Simulation summary

CsGeBrI2 [Pmm2, No. 25], Se-for-I substitution (site 1 of 3), Se doping level: 12.5% by PBE+D3 -> calculated largest eigenvalue gap in the neighborhood of the Fermi level 0.509 eV, calculated energy of the lowest unoccupied state relative to the highest occupied state 0.000 eV
ordered Al0.25In0.5Ga0.25N [Pm, No. 6] by GFN1-xTB (tight binding) -> Debye temperature (elastic) 349.7 K
(11-20) ordered ZnSe0.5Te0.5 surface [R3m, No. 160], film 4.1 angstroms in thickness by DFT (LDA) -> surface energy 0.42 J m⁻²
ZrPtS2Se2 [Pm, No. 6], 2D slab, 1 ML by DFT-r2SCAN (remark: doubtful) -> IP 5.57 eV
(001) PdAg2 surface [Immm, No. 71], film 17.3 angstroms in thickness by EAM (force field) -> surface energy 1.13 J m⁻²
BaSrTiSnO6 [Pmmm, No. 47] by DFT-PBEsol (remark: doubtful: it includes the strain energy of another functional's geometry) -> ΔH_mix relative to Ba2TiSnO6 (P4/mmm) and Sr2TiSnO6 (P4/mmm) 1.920 meV/atom
(100) SrAl4 surface [I4/mmm, No. 139], film 8.9 angstroms in thickness by PBE+D3(BJ) -> work function Φ 3.93 eV [measured: SrAl4 (body-centred tetragonal, I4/mmm): work function 3.05 eV (film, (001) face, UPS secondary electron cutoff)]
Al, (111) film, about 12 Å thick by DFT-r2SCAN -> work function Φ 4.12 eV
Hf2CuAl3 [R-3m, No. 166], neutral Cu on the Al site, 24-atom simulation cell, with respect to the elemental phases by PET-OMat-S (machine-learned potential) -> defect formation energy 0.54 eV
2H-AlP, neutral P monovacancy, 36-atom simulation cell by DFT-PBEsol (remark: doubtful) -> net spin magnetic moment per cell 0.250 μ_B, largest local spin magnetic moment μ_spin 0.015 μ_B
(110) Heusler Co2MnSi surface, film 3.9 angstroms in thickness by DFT-PBEsol -> surface energy 2.48 J m⁻²
ordered W0.5Mo0.5STe [P3m1, No. 156], Sc-for-W substitution, site fraction 1/4 by PBE+D3(BJ) -> lattice parameter a 3.347 angstrom, length of lattice vector c 12.96 angstrom, mean dopant–neighbour distance over the 6 closest atoms 2.680 angstrom, relative variation of the volume per atom 1.648 %
(10-10) MoNbAs2 surface [P-3m1, No. 164], film 14.4 angstroms in thickness by RPBE -> work function Φ 4.50 eV
Ta3Se4S2, 2D slab by PW91 -> calculated Eg 0.00 eV
Sn4Ge10SiC [Pm, No. 6] by DFT (LDA) (remark: doubtful: it includes the strain energy of another functional's geometry) -> ΔH_mix relative to Sn2Ge5Si (Pm) and Sn2Ge5C (Pm) -62.60 meV/atom
BaHfN2 [R3m], (11-20) surface, 7.3 Å film by DFT-HSE06 -> calculated Eg 1.35 eV [measured: bulk BaHfN2 (P4/nmm): band gap 2.17 eV (polycrystal, optical absorption edge)]
(100) LiCuO2 surface [C2/m, No. 12], film 7.5 angstroms in thickness by HSEsol (remark: doubtful: the step to a band edge, which was taken from another method's bands, may not hold here) -> calculated Eg 2.14 eV
AgAlO2 [P63/mmc], Cd substituting for Al, 1 in 8 by DFT (LDA) (remark: doubtful: it includes the strain energy of another functional's geometry) -> substitution energy 8.10 eV
1T-NiTe2 [P-3m1, No. 164] by DFT-PBEsol -> volume per atom 21.8 Å³/atom [measured: volume 22.94 Å³/atom (diffraction)]
ZrTiO4 [P21] by RPBE -> calculated direct gap Eg,dir 2.613 eV [measured: ZrTiO4 (alloy, Pbcn): band gap 3.65 eV (diffuse reflectance at room temperature)]
PbZrSeS2 [Pm, No. 6] by rev-vdW-DF2 -> volume per atom 25.7 Å³/atom
In2GaP3 [I-4m2], Mg substituting for Ga, under -1% of biaxial strain in the (001) plane (on the ordered crystal's own axes), 1 in 5 by DFT-r2SCAN (remark: doubtful: it includes the strain energy of another functional's geometry) -> substitution energy 0.47 eV
WMoS2Se2 [Pm] by rev-vdW-DF2 (remark: doubtful) -> effective mass of electrons 0.72 mₑ
(100) NaCuSe surface [P4/nmm, No. 129], film 10.1 angstroms in thickness by DFT-PBE -> IP 3.52 eV